Simulation summary

With DFT-HSE06, we obtain for Ruddlesden-Popper Fe2Sr3O6 (shear strain of +3% between the [001] and [110] directions) (remark: not the ground state) a largest spin moment on one atom of 3.983 μB, an energy relative to the unstrained cell of 2.170 meV/atom and a shear stress of 1.667 GPa.

Calculations on Ga3RuCaLi (R3m) (-0.75% biaxial strain parallel to (0001)) with DFT-r2SCAN yield a strain normal to the (0001) plane of 0.462 %.

Calculations on AlGaInP3 (Pmm2) with DFT-r2SCAN (remark: without LO-TO splitting) yield a highest zone-center phonon of 442 cm-1.

With DFT-HSE06, we obtain for Ta3ZrVN5 (P3m1) a volume of 10.5 Å³/atom.

With AM05, we obtain for PtYLiSi (F-43m) a bulk modulus of 117 GPa.

With DFT (LDA), we obtain for InNi2 (Fd-3m) a lowest optical phonon at the zone centre (negative if imaginary) of 73.71 cm⁻¹.

With DFT-HSE06, we obtain for AlAgS2 (R-3m) (+2% biaxial strain parallel to (0001)) a calculated smallest direct gap of 3.456 eV. In experiments on unstrained AlAgS2 (chalcopyrite, I-42d), the band gap is 3.13 eV.

Calculations on zinc-blende Si0.5Ge0.5 (F-43m) (+1.2% biaxial strain parallel to (110)) with GFN1-xTB (tight binding) (remark: without LO-TO splitting) yield a highest zone-center phonon of 327 cm-1. Experimentally, Si0.5Ge0.5 (diamond-type random alloy, Fd-3m) has a highest zone-centre phonon of 490 cm⁻¹ (film, 300 K, Raman scattering).